| crystal | symmetry | system | method | result | experiment |
|---|---|---|---|---|---|
| ThCr2Si2-type BaRu2As2 | - | - | DFT-PBE | lattice parameter along the a axis 4.195 angstrom; unit-cell parameter c 12.33 angstrom | a = 4.152, c = 12.25 Å (ThCr2Si2-type tetragonal, 300 K, powder XRD) |
| CoSi2 | I4/mmm | Al substituting for Si, under -1.2% of biaxial strain in the (001) plane, 1 in 16 | DFT-PBE | lattice parameter along the a axis 3.743 angstrom; unit-cell parameter c 5.489 angstrom; average distance from the impurity site to the 4 nearest atoms 2.373 angstrom; volume change per atom 0.862 % | - |
| 4H-Ge | P63/mmc | - | DFT (r2SCAN) | lattice parameter along the a axis 4.006 angstrom; unit-cell parameter c 13.15 angstrom; theoretical density 5.279 g/cm³; mean nearest-neighbour (NN) spacing 2.453 angstrom; minimum interatomic distance excluding H atoms 2.452 angstrom | a = 3.99, c = 13.107 Å (4-layer polytype, powder X-ray diffraction refinement); Ge (phase not stated): density = 5.33 g/cm³ (77 K) |
| ScCu2AlO4 | #12 | - | DFT-PBEsol | lattice parameter along the a axis 11.41 angstrom; lattice parameter b 3.025 angstrom; unit-cell parameter c 5.293 angstrom | - |
| ScCoTe | #216 | - | DFT-PBE | lattice parameter along the a axis 6.059 angstrom; theoretical density 6.912 g/cm³; mean nearest-neighbour (NN) spacing 2.624 angstrom; mean Sc–neighbor distance (4 nearest neighbors) 2.624 angstrom | - |
| Cu8SbAs3 | Amm2 | Sn substituting for As (site 1 of 2), 1 in 6 | DFT-PBE | lattice parameter along the a axis 3.884 angstrom; lattice parameter b 7.803 angstrom; unit-cell parameter c 12.10 angstrom; average distance from the impurity site to the 9 nearest atoms 2.750 angstrom; volume change per atom 1.686 % | - |
| ordered Mg1.5Zn0.5SnO4 | #166 | Al-for-Sn substitution, sublattice concentration 1/4 | DFT-PBEsol | lattice parameter along the a axis 6.026 angstrom; unit-cell parameter c 14.68 angstrom; average distance from the impurity site to the 4 nearest atoms 1.827 angstrom; volume change per atom -3.183 % | - |
| Si3C | P3m1 | - | DFT-PBE | lattice parameter along the a axis 3.421 angstrom; unit-cell parameter c 17.66 angstrom | - |
| rock-salt SnSe | - | Ag-for-Sn substitution, sublattice concentration 1/16 | DFT-PBE | lattice parameter along the a axis 6.013 angstrom; average distance from the impurity site to the 6 nearest atoms 2.959 angstrom; volume change per atom -1.025 % | - |
| ZrAl3-type Pd3Tl | #139 | Pb-for-Tl substitution, 25% Pb doping | DFT-PBEsol | lattice parameter along the a axis 4.098 angstrom; unit-cell parameter c 15.42 angstrom; average distance from the impurity site to the 12 nearest atoms 2.843 angstrom; volume change per atom 0.435 % | - |
| SnCuO2 | #99 | - | PBE+D3(BJ) | lattice parameter along the a axis 3.859 angstrom; unit-cell parameter c 4.043 angstrom | - |
| ordered Hf0.5Zr0.5 | #187 | Y-for-Zr substitution, (0001)-oriented, in-plane biaxial strain of -3%, 1 of 18 sites doped | DFT-PBEsol | lattice parameter along the a axis 3.076 angstrom; unit-cell parameter c 5.193 angstrom; average distance from the impurity site to the 12 nearest atoms 3.147 angstrom; volume change per atom 0.365 % | - |
| Si2CGe | #160 | - | DFT-PBE | lattice parameter along the a axis 3.556 angstrom; unit-cell parameter c 17.74 angstrom | - |
| Ge3SiO8 | C2 | - | DFT (r2SCAN) | lattice parameter along the a axis 7.046 angstrom; lattice parameter b 7.040 angstrom; unit-cell parameter c 7.024 angstrom; theoretical density 3.564 g/cm³; mean nearest-neighbour (NN) spacing 1.694 angstrom; β angle of the conventional unit cell 90.01 ° | - |
| VPtSe2Te2 | #6 | - | PBE+D3(BJ) | lattice parameter along the a axis 5.789 angstrom; lattice parameter b 3.736 angstrom; unit-cell parameter c 6.090 angstrom | - |
| GdZnSi | #187 | - | DFT-PBEsol | lattice parameter along the a axis 4.089 angstrom; unit-cell parameter c 4.023 angstrom; theoretical density 7.147 g/cm³; mean nearest-neighbour (NN) spacing 2.608 angstrom; separation of the closest pair of atoms 2.361 angstrom | - |